1. orthorhombic YLaO3: an estimate of Ce³⁺'s light (PBEsol ΔSCF and a learned potential's force constants, scaled to measurement) estimated photon energy of 5d → 4f emission from trivalent cerium 3.44 eV
2. PtGd2BaO5 (P4/mbm): an estimate of Ce³⁺'s light (PBEsol ΔSCF and a learned potential's force constants, scaled to measurement) estimated photon energy of 5d → 4f emission from trivalent cerium 2.26 eV